6H-AlCaSi
functional: GGA-PBEsol
calculated band gap: 0.0 eV
experiment: band gap 0 eV (a metal, no gap)

AgO2Sm [R-3m, #166]
functional: HSE
density: 6.78 g/cm³
energy above competing phases: -15 meV/atom